Within HSE, PtFe4Ni3 [C2] (+1.5% uniaxial strain along [100]) is found to have a DOS within ~0.2 eV of E$_{F}$ of 0.299 states/eV per atom, a near-E$_{F}$ spin polarization of -35.03 % and a max. atomic spin moment m$_{s}$ of 3.313 Bohr magnetons.
Within PET-OMat-S (machine-learned potential), Sc3Ag2Hg [P4/mmm] is found to have a mean atomic volume of 21 Å³/atom.
Within GGA-PBEsol, PtFe5 [C2/m] (no spin) is found to have a calculated density of 12.14 g/cm³ and a mean nearest-neighbour (NN) spacing of 2.381 Å.
Within r²SCAN, GaAl$_{3}$N$_{2}$P$_{2}$ [P3m1] is found to have a mean atomic volume of 15 Å³/atom.
MnRu$_{4}$Ge$_{3}$ [I4/mmm] was studied in r²SCAN, where its K$_{0}$ equals 228 GPa.
Sn3PbO8 [Pm] (+2% biaxial strain in the (001) plane) was studied in HSE, where its calculated direct band gap equals 1.882 eV and its median optical excitation energy equals 8.777 eV.
NiCo$_{3}$Ge$_{3}$Si [R3] (-1.6% biaxial strain parallel to (10-10)) was studied in HSE, where its mean atomic volume equals 11 Å³/atom.
ZnMnF6 [P312] was studied in HSE, where its calculated VBM–CBM gap equals 4.6 eV.
Ni$_{7}$AlGe$_{2}$ [I4/mmm] (-0.75% biaxial strain parallel to (001)) was studied in MACE-MPA-0 (machine-learned potential), where its strain energy equals 0.449 meV atom⁻¹ and its mean in-plane normal stress in the tension-positive convention equals -0.763 GPa.
aluminum nitride [Fm-3m] (ε_[001] = -0.75%, uniaxial) was studied in MN12-L, where its calculated VBM–CBM gap equals 6.4 eV. As measured, unstrained AlN (wurtzite, P63mc) has a band gap of 6.2 eV (298 K).
kyanite (Al$_{2}$SiO$_{5}$) was studied in r²SCAN, where its a equals 5.568 Å, its unit cell dimension b equals 7.123 Å, its unit-cell parameter c equals 7.850 Å, its calculated density equals 3.671 g/cm³, its mean nearest-neighbour (NN) spacing equals 1.717 Å and its distance from aluminum to the closest atom in its first coordination shell equals 1.819 Å. Measurements on it find a = 7.12, b = 7.848, c = 5.574 Å (single crystal, single-crystal X-ray diffraction, on the paper's own axes) and a density of 3.6 g/cm³ (kyanite, specific gravity).
Y$_{2}$MnS$_{4}$ [Fd-3m] (ε_[001] = +2%, uniaxial) was studied in PET-OMat-S (machine-learned potential), where its mean atomic volume equals 24 Å³/atom.